DFT results

When tetragonal CZTS [I-42m] is calculated with r2SCAN, the volume is 19.8 Å³/atom. When Cu2ZnSnS4 (I-4) is measured, the volume is 20.02 Å³/atom (293 K, diffraction). When KSrHf2O6 [P4/mmm] is calculated with SevenNet-0 (machine-learned potential), the volume is 14.4 Å³/atom. When trigonal NaLi2YP2 (sodium lithium yttrium phosphide) [P-3m1] is calculated with r2SCAN0, the volume is 17.4 Å³/atom. We ran PBEsol on tetragonal HfZrMoPd intermetallic [P4mm] and found that its volume is 17.8 Å³/atom. We ran r2SCAN on orthorhombic silicon carbide [I2_12_12_1] (15 GPa) and found that its volume is 10.2 Å³/atom. Experiment gives SiC (27-layer polytype, R3m) at ambient pressure a volume of 10.34 Å³/atom (diffraction). When tetragonal TaRu5Al4 intermetallic [P4/mmm] is calculated with r2SCAN, the volume is 13.8 Å³/atom. When orthorhombic Al2ZrO5 (aluminum zirconium oxide) [Cmcm] (-0.5% isotropic strain within the (001) plane) is calculated with MACE-MPA-0 (machine-learned potential), the volume is 11.5 Å³/atom. When body-centered cubic vanadium is calculated with r2SCAN, the volume is 13.2 Å³/atom. Measurements on V (Im-3m) find a volume of 13.88 Å³/atom (diffraction). We ran rVV10 on trigonal lithium iodide [P-3m1] (+0.5% strain applied along the [1-100] axis) and found that its volume is 32.0 Å³/atom. As measured, unstrained LiI (Fm-3m) has a volume of 27.00 Å³/atom (diffraction). When rhombohedral Cu2Zn3 intermetallic [R-3m] is calculated with PET-MAD-S 1.6 (machine-learned potential), the volume is 12.7 Å³/atom. When Ti3WO8 [Immm] is calculated with HSE06, the volume is 10.6 Å³/atom. We ran r2SCAN+rVV10 on HfSeH2 [R-3m] (-2% biaxial strain in the (0001) plane) and found that its volume is 12.3 Å³/atom.